Calculated properties

LaBiO3 [P21/c], (010) surface, 6.3 Å film by HSE -> computed VBM–CBM gap 3.77 eV
YAgAl [P3m1] by r²SCAN -> DOS within ~0.4 eV of E_F 0.504 states/eV per atom
Pb5Sn2Se2Te5 [Cm], Ge dopant on a Sn site (next to 3 Se and 3 Te), site fraction 1/6 by DD-r2SCANH (remark: doubtful: the cells may differ in a second way, such as a distortion that only some of them made, so their differences needn't come from the stated change) -> computed largest spacing between adjacent energy levels near the Fermi level 0.896 eV, computed energy gap between occupied and unoccupied states 0.896 eV
TbNiSb2 [P4/nmm], (100) surface, 4.3 Å film by GGA-PBEsol -> DOS within ~0.2 eV of E_F 2.321 states/eV per atom, spin polarization near E_F -74.42 %, largest single-site spin moment (m_max) 5.728 μB
NbTeBr3 [P2/c], neutral Br monovacancy (site 1 of 3), 40-atom simulation cell by BEEF-vdW -> cell spin magnetic moment 1.001 μB, largest single-site spin moment (m_max) 0.519 μB
chromium antimony trisulfide(001) surface [Pnma], 6.3 Å thick layer by DFT-LDA -> computed VBM–CBM gap 0.69 eV [expt.: bulk CrSbS3 (Pnma): band gap 0.9 eV (resistivity against temperature)]
Cd3Zn2SSe4 [Cm], neutral Se monovacancy (next to 3 Cd and 1 Zn), 30-atom simulation cell by r²SCAN -> average outward movement of the atoms coordinating the defect site -0.350 Å, largest host-atom relaxation distance 0.587 Å
Zn3Hg5Se4Te4 [P1] by r²SCAN -> average distance from Zn to its 4 nearest neighbors 2.578 Å
NpPd2Ge2(100) surface [I4/mmm], 4.1 Å thick layer by PBEsol+SOC -> E_vac − E_F 4.32 eV
Mg6InGa5 [C2/m] by r²SCAN -> cell length a 9.248 Å, unit-cell edge length b 12.88 Å, unit-cell parameter c 4.323 Å, density 4.403 g/cc, avg. NN distance r_NN 2.908 Å, cell angle beta (conventional cell) 116.8 °
Ag3InSn2 [Cmcm] by HSE -> DOS within ~0.4 eV of E_F 0.291 states/eV per atom
HfSTe [P2/m] by r2SCAN+D3(BJ) -> cell length a 6.522 Å, unit-cell edge length b 3.771 Å, unit-cell parameter c 6.557 Å, density 7.009 g/cc, avg. NN distance r_NN 2.651 Å, cell angle beta (conventional cell) 96.56 °